Calculated properties

[r2SCAN meta-GGA] Mg₂Ag₃ (P2/m, monoclinic): magnetic moment per atom = 0.00 μB/atom
[r2SCAN meta-GGA] MgIrO₃ (R3̄, rhombohedral): ρ_calc = 8.25 g/cc, E_compound − E_competing phases = 141 meV/atom, cohesive energy = 5.09 eV/atom, D(EF) = 0.23 per eV per atom
[r2SCAN meta-GGA] TlOCl (Pmmn): heat of formation = -0.82 eV/atom
[r²SCAN+D4] (NS₂Cl₂)(BCl₄) (Cm, monoclinic): mean atomic volume = 24.1 A^3/atom
[r2SCAN meta-GGA] FeBO₃ (P6₃22, hexagonal): largest atomic magnetic moment = 3.94 Bohr magnetons, saturation magnetization = 0.00 T, energy advantage of parallel spin alignment over the best alternative arrangement = -171 meV per magnetic atom [experiment: FeBO3 (R-3c): ordered moment 4.7 μB (for Fe, at 77 K), saturation magnetisation 0.0115 T (300 K, weak ferromagnetic moment)]
[HSEsol] RbBiHf2O6 (R3): heat of formation = -2.75 eV/atom
[GGA-PBE] LaB₃C₃ (Pm3̄n, cubic), spin-paired calculation: mean atomic volume = 8.4 A^3/atom
[HSE06+D3] AgBiSeBr₂ (Cmc2₁, orthorhombic): magnetic moment per atom = 0.00 μB/atom
[r2SCAN meta-GGA] NeVOF₂ (P4mm, tetragonal): ρ_calc = 3.63 g/cc, cohesive energy = 4.21 eV/atom
[r²SCAN+U] BeAl₂VO₆ (P2₁2₁2₁, orthorhombic) (remark: the magnetic order is undecided): magnetic moment per atom = 0.10 μB/atom
[r2SCAN meta-GGA] BiHgO2Br (C2/c): ε_elec from r2SCAN = 5.31
[r²SCAN+U] Co3F8 (C2/m): ρ_calc = 4.06 g/cc, E_compound − E_competing phases = 26 meV/atom
[r2SCAN meta-GGA] YbRhAs (P6̄2m, hexagonal): shear modulus μ = 61 GPa, E = 156 GPa
[r²SCAN+rVV10] Cs₂SiH₂Br₄ (P4₂/mnm, tetragonal): mean atomic volume = 31.6 A^3/atom
[r2SCAN meta-GGA] CsRb₂ScTa₂O₈ (P3̄m1, trigonal): mean atomic volume = 18.2 A^3/atom
[GGA-PBE] NaFeO2 (P41212): mean atomic volume = 14.2 A^3/atom [experiment: NaFeO2 (Pna21): volume 13.60 Å³/atom (diffraction)]